Crystal; Space group; System; observed; Theory; Result
Mg11Be12Al3Si23P47; P1; -; -; LAK; mean atomic volume 19.0 Å³/atom
Ca₂NiSi₃; C222₁; -; -; r2SCAN; bulk modulus K 81 GPa
AgCu₂NbTe₄; P4̄2m; hydrogen interstitial; -; the study of a defect (r2SCAN+rVV10, against HSE06's band edges); ΔHf of the defect at EF = E_VBM + Eg/2 in its most favorable growth limit 1.92 eV
Rb₃Zn₄InF₁₂; Im3̄m; -; -; derived from HSE06, and from the study of self-trapping (r2SCAN+rVV10, with the carrier's self-interaction removed), with any spin-orbit correction; theoretical Eg (incl. any SOC shift) − STH level depth 1.73 eV
PbHgCd₄O₄(BO₃)₂; Pnma; -; -; r2SCAN; bulk modulus K 124 GPa
InCl; Cmcm; -; -; HSE06; "theoretical direct gap Eg^dir 1.76 eV; theoretical band gap in the presence of spin-orbit coupling 1.50 eV"
K3Ni2TaO6; C2/m; -; -; r2SCAN+U; "G 62 GPa; modulus of elasticity 158 GPa"
SnTa₂O₆; C2; -; -; r2SCAN; magnetic moment per atom 0.00 μ_B/atom
FeGaSiO₅; Pnma; -; -; r2SCAN; "maximum local magnetic moment 3.91 Bohr magnetons; saturation magnetisation μ_0M_s 0.00 T; min(E_non-FM) − EFM -30 meV per magnetic atom"
RbKLiAlAs2; Pbcm; (100) surface; -; HSE06, as a correction to r2SCAN+rVV10; "ionization energy (HSE06) 1.77 eV; HSE06 electron affinity of the most stable surface -0.82 eV"
SrTa₂O₆; Pbcn; -; SrTa2O6 (Pnma): volume 13.12 Å³/atom (diffraction); r2SCAN; mean atomic volume 13.4 Å³/atom
Hf8O15; P1; neutral Hf vacancy, Hf-rich; -; r2SCAN; E_f 2.69 eV
Cu₂B₂O₅; P1̄; -; -; r2SCAN+U+rVV10; bulk modulus K 98 GPa
C40 TaGe₂; -; -; volume 15.79 Å³/atom (diffraction); r2SCAN; mean atomic volume 16.0 Å³/atom
Na₂La₂Ag(BO₃)₃; Ima2; -; -; r2SCAN; mean atomic volume 12.7 Å³/atom
MgW₄O₁₂; P1; -; -; r2SCAN+U; "maximum local magnetic moment 0.39 Bohr magnetons; saturation magnetisation μ_0M_s 0.00 T; min(E_non-FM) − EFM -7 meV per magnetic atom"
(001) Ni₂TiSn surface; P4/mmm; ISPIN = 1; -; r2SCAN; vacuum work function 4.68 eV
BiO(NO₃); Pcca; (010) facet; -; band alignment in G0W0 (on r2SCAN's bands); "IP (G0W0) 10.05 eV; electron affinity χ at the G_0W_0 level 5.17 eV"
(001) Cd₂GeTe₄ surface; P4̄2m; -; -; r2SCAN+rVV10; surface energy γ 0.41 J/m²
Al₂Te₃; P6₁; -; -; r2SCAN; "G 15 GPa; modulus of elasticity 38 GPa"
Tl2Sc5N4; P-3m1; -; -; r2SCAN; mean atomic volume 14.6 Å³/atom
CaBi₄O₉; P2/c; -; -; r2SCAN+rVV10; formation energy -1.48 eV/atom
Hg₃(BF₄)₂S₂; R3̄m; -; -; HSE06+D3; magnetic moment per atom 0.00 μ_B/atom
BeInSiN₃; Cc; -; -; r2SCAN; mean atomic volume 10.3 Å³/atom